First-principles data

orthorhombic Pr₃GaO₆ (Cmc2₁) / DFT-r2SCAN / volume per atom 15.4 Å³ per atom
tetragonal MgCdZn₂Se₄ (I-42m), N at an interstitial site (Nᵢ) / r2SCAN+rVV10, against HSE06's band edges / donor energy level below the bottom of the conduction band 1.85 eV / acceptor charge transition level referenced to the VBM 1.65 eV / depth ΔE of the deepest defect level from the closer of Ec and Ev 0.78 eV
scheelite-type KRuO₄ / DFT-r2SCAN / site magnetic moment (max.) 0.37 μB / volume magnetization μ0M 0.00 T; vs experiment: ordered moment 0.57 μB (for Ru, 3.5 K, neutron powder diffraction)
tetragonal ScCuGa₅ (P4/mmm), (1 1 2) face / DFT-r2SCAN / E_surf 0.75 J/m^2
CaAl2Si2-type BaMg₂As₂ / DFT-r2SCAN / volume per atom 27.0 Å³ per atom
In3VO6 (Ia-3), (111) surface / r2SCAN+U / ionization energy 4.81 eV
rhombohedral TlFe(BO₃)₂ (R-3), (10-14) face / r2SCAN+U / Ead of H₂O on a metal(loid) cation -1.07 eV / Ead of NH₃ on a metal(loid) cation -1.28 eV / adsorption energy difference (H₂O minus NH₃) at a metal or metalloid cation site 0.21 eV
hexagonal Y₂CSe (P6₃/mmc), (10-10) face / r2SCAN+rVV10 / E_surf 1.20 J/m^2
L12 LaSn₃ (Pm-3m), no spin / DFT-r2SCAN / volume per atom 27.7 Å³ per atom; vs experiment: LaSn3 (Pm-3m): volume 27.34 Å³/atom (diffraction)
TiIr (Pm-3m) / r2SCAN+rVV10 / volumetric mass density 13.42 g/cm³ / cohesive energy of the solid 7.09 eV per atom / electronic density of states at the Fermi level N(EF) 0.962 per eV per atom
NaAgBi (P-6m2) / DFT-r2SCAN / net magnetization 0.00 μB/atom
Ag3PS4 (Pmn21) / DFT-HSE06 / calculated Eg^dir 2.21 eV / volumetric mass density 4.56 g/cm³ / formation energy ΔEcp relative to the most competing phases -30 meV atom⁻¹; vs experiment: band gap 2.43 eV (powder, diffuse reflectance)
orthorhombic MgSiAsP (I2₁2₁2₁) / the study of doping limits (r2SCAN, against HSE06's band edges) / n-type pinning energy below the CBM -0.19 eV / VBM-referenced Fermi energy at the hole-doping limit 0.21 eV
triclinic Be₈Cd₈Sn₁₆BiP₃₁ (P1), (1 -1 0) face / DFT-r2SCAN / E_surf 0.78 J/m^2
tetragonal Rh₅InGa₄ (P4/mmm) / DFT-r2SCAN / G 81 GPa / E-modulus 214 GPa
triclinic Ni₁₆ZrSi₁₅O₄₈ (P1) / r2SCAN+U / site magnetic moment (max.) 1.72 μB / volume magnetization μ0M 0.00 T / ferromagnetic stabilization energy relative to the lowest competing magnetic order -2 meV per magnetic atom
Sr7W16SbO48 (P1) / r2SCAN+U / G 39 GPa / E-modulus 101 GPa
cubic In₄BiAs₃ (P-43m) / r2SCAN+rVV10 / equilibrium crystal shape (ECS) elongation 1 / flatness of the minimum-surface-energy crystal shape 1 / surface area fraction of the dominant form on the equilibrium crystal shape 94 % / area-averaged γ of the equilibrium crystal shape (ECS) 0.574 J/m^2 / ΔEf (5 nm particle) -0.101 eV per atom / sphericity (Wulff construction) 0.92
tetragonal AgCd₂AlO₄ (I-42m) / DFT-HSE06 / calculated Eg^dir 1.78 eV / calculated energy gap including spin-orbit interaction 1.33 eV
monoclinic Mg₂Cd₂Te₃Se (Cm) / DFT-HSE06 / calculated Eg^dir 2.08 eV / calculated energy gap including spin-orbit interaction 1.80 eV
γ-TiCu, (0 0 1) face, sites: 1 / RPA, on RPBE's structures / RPA adsorption energy of Cl -1.72 eV
orthorhombic CsYHgS₃ (Cmcm), (1 3 0) face / r2SCAN+rVV10 / semi-local DFT ionization potential (IP) 5.15 eV / electron affinity (semilocal DFT) 2.67 eV
rhombohedral MoPd₃ (R-3m), (0001) face / DFT-r2SCAN / E_surf 1.40 J/m^2
cubic GeSi₁₅F₆₄ (P-43m), (1 0 0) face / r2SCAN+rVV10 / E_surf 0.12 J/m^2
Ag3AsO4 (P-43n) / DFT-HSE06 / net magnetization 0.00 μB/atom
trigonal Ca₁₇PbGa₁₈Se₁₈S₂₇ (P3m1) / vdW-DF-cx / volume per atom 24.0 Å³ per atom
orthorhombic NbMoB (Cmcm), (0 4 1) face / DFT-PBEsol / E_vac − EF 4.90 eV
hexagonal ScZr₃ (P6₃/mmc) / DFT (LDA) / net magnetization 0.00 μB/atom
tetragonal Ac₂SnTe (P4/mmm) / DFT-r2SCAN / formation enthalpy -1.39 eV per atom
monoclinic Cu₃ZnNi₄V₁₆O₄₈ (C2) / DFT-HSE06 (remark: the magnetic order is undecided) / site magnetic moment (max.) 1.71 μB / volume magnetization μ0M 0.13 T / ferromagnetic stabilization energy relative to the lowest competing magnetic order 0.0 meV per magnetic atom
monoclinic Cu₂ZnSiSe₃S (Pc) / DFT-HSE06 / volume per atom 20.7 Å³ per atom
tetragonal ScAgSn₂ (P4/mmm), (2 1 2) face / DFT-r2SCAN / E_surf 0.72 J/m^2